Calculated properties

Compound & Symmetry & Case & experiment & Theory & Remark & Result \\
\hline
face-centered cubic Au & - & - & bulk modulus 167 GPa (fcc, ultrasonic) & PBEsol & doubtful & bulk modulus K 175 GPa \\
PbAl$_{2}$ZrO$_{6}$ & R32, #155 & - & - & PBE & - & E$_{f}$ -2.49 eV/atom \\
MgGeO$_{2}$ & P4/nmm, #129 & - & - & HSE06@PBE & - & computed E$_{g}$^dir 3.162 eV \\
Sr$_{3}$Cr$_{2}$O$_{5}$Br$_{2}$ & I4/mmm, #139 & - & - & MACE-MPA-0 (machine-learned potential) & - & elastic stiffness coefficient c$_{11}$ 147.8 GPa; elastic stiffness coefficient c$_{12}$ 63.93 GPa; elastic stiffness coefficient c$_{13}$ -0.01 GPa; elastic stiffness coefficient c$_{33}$ -8.36 GPa; elastic stiffness coefficient c$_{44}$ 4.34 GPa \\
MgNi$_{4}$O$_{5}$ & P4/mmm, #123 & - & - & PBE+U & - & E$_{f}$ -1.59 eV/atom \\
C & - & sheet, +1% uniaxial strain in its plane, at right angles to a shortest lattice vector & - & PBEsol & - & wavenumber of the lowest-lying optical phonon at the Brillouin zone centre (negative if imaginary) 875.4 cm-1 \\
rhombohedral BiAlO$_{3}$ & R3c, #161 & -3% biaxial strain in the (0001) plane, other dimensions held & - & CHGNet 0.3.0+D3(BJ) (machine-learned potential) & - & strain energy per atom 23.13 meV/atom; direction-averaged in-plane stress σ$_{ip}$ (positive for tension) -13.53 GPa \\
ordered Mg$_{0.25}$Zn$_{0.75}$O & Cm, #8 & - & Mg0.25Zn0.75O (alloy, wurtzite, P63mc): band gap 3.8 eV (film, 300 K, optical absorption) & PBE & - & computed band-gap energy 1.42 eV \\
CsNb2VO8 & P-3 & - & - & r2SCAN & - & maximum spin magnetic moment on a single atom 0.000 μ_B \\
CoNiCuSn & P2$_{1}$/m, #11 & +1.5% uniaxial strain along [001] & - & MACE-MPA-0 (machine-learned potential) & - & atomic volume 13.4 Å3/atom \\
CuInHf$_{2}$O$_{6}$ & P4/mmm, #123 & - & - & SCAN & - & computed band-gap energy 0.00 eV \\
TiSnS$_{2}$Se$_{2}$ & P3m1, #156 & - & - & rSCAN & - & computed E$_{g}$^dir 0.428 eV \\
Zn3SSeTe & P3m1 & - & - & PBE & - & harmonic average of the effective mass of holes over crystal directions 0.207 m0; arithmetic mean of the Voigt and Reuss shear moduli 26.21 GPa; VRH-averaged elastic modulus E 67.67 GPa; elastic stiffness coefficient c$_{11}$ 93.75 GPa; elastic stiffness coefficient c$_{12}$ 35.17 GPa \\
Nb$_{4}$AlN$_{5}$ & C2/m, #12 & -1% biaxial strain in the (100) plane & - & PBE & doubtful & strain energy per atom 2.211 meV/atom \\
TiCrCN & R3m, #160 & on the lattice of TiWCN & - & r2SCAN & - & magnetization M 0.66 Bohr magnetons per atom \\
zinc-blende GaAs & F$\bar{4}$3m, #216 & - & bulk modulus 75 GPa (cubic) & BLYP & - & bulk modulus K 52 GPa \\